Computed values

Within DFT (PBE), Hg3AsS4Cl [#186] is found to have a mean atomic volume of 27.4 Å³/atom. α-CoI2 [P-3m1] was studied in HSEsol, where its heat of formation equals -0.54 eV/atom. Measurements on it find a formation enthalpy of -88.7 kJ/mol (298 K). Y5Sn3 [#193] was studied in revPBE+D3, where its lattice parameter a equals 8.866 angstrom and its c lattice constant equals 6.447 angstrom. As measured, it has a = 8.902, c = 6.536 Å (diffraction). Within vdW-DF2, wurtzite-stannite Li2CdGeS4 is found to have a mean atomic volume of 22.8 Å³/atom. When Li2CdGeS4 (Pmn21) is measured, the volume is 21.10 Å³/atom (296 K, diffraction). Within an optimally tuned hybrid with spin-orbit coupling, Ba3ThSe7 [Imm2] (on the r2SCAN+rVV10 structure) is found to have a calculated smallest direct gap of 2.33 eV. Within DFT (r2SCAN), cotunnite-type PbBr2 [Pnma] is found to have a cohesive energy per atom of 2.89 eV/atom. When it is measured, the cohesive energy is 166.3 kcal/mol, or 2.404 eV per atom. NaCrSi2O6 [C2/c] was studied in revPBE, where its calculated smallest direct gap equals 2.07 eV. CaNb2O6 [Pbcn] was studied in revPBE+D3, where its lattice parameter a equals 14.997 angstrom, its b lattice parameter equals 5.793 angstrom and its c lattice constant equals 5.223 angstrom. When it is measured, a = 14.926, b = 5.752, c = 5.204 Å (diffraction, on the paper's own axes). RbCuZrS3 [Cmcm] was studied in hybrid DFT (HSE06), where its calculated smallest direct gap equals 1.54 eV. Experimentally, it has a band gap of 1.44 eV (diffuse reflectance). 1T-NiTe2 [P-3m1] was studied in HSE06+D3 (remark: D3 may have made this false), where its Debye temperature (Θ_D) equals 268 K. 1T-VSe2 was studied in HSE06+D3, where its calculated E_gap equals 0.00 eV. olivine Tm2ZnS4 was studied in DFT (PBE) (remark: 4f levels left out), where its calculated smallest direct gap equals 2.38 eV. Measurements on it find a band gap of 3.6 eV (olivine type). Within HSEsol, RuGa2 [Fddd] is found to have a heat of formation of -0.58 eV/atom. Measurements on it find a formation enthalpy of -123 kJ/mol (give or take 0.017, by direct synthesis calorimetry). Within DFT (r2SCAN), stephanite (Ag5SbS4) is found to have a b lattice parameter of 12.395 angstrom and a c lattice constant of 8.790 angstrom. When Ag5SbS4 (Cmc21) is measured, a = 7.833, b = 12.458, c = 8.527 Å (single crystal, 293 K, single-crystal X-ray diffraction, on the paper's own axes). Within DFT (r2SCAN), zinc-blende GaSb [F-43m] is found to have a high-frequency relative permittivity of 15.6. In the lab, GaSb (F-43m) shows an electronic permittivity of 14.44. Within AM05, chalcopyrite AgGaSe2 [#122] is found to have a heat of formation of -0.43 eV/atom. Experimentally, it has a formation enthalpy of -239.4 kJ/mol (298 K, EMF).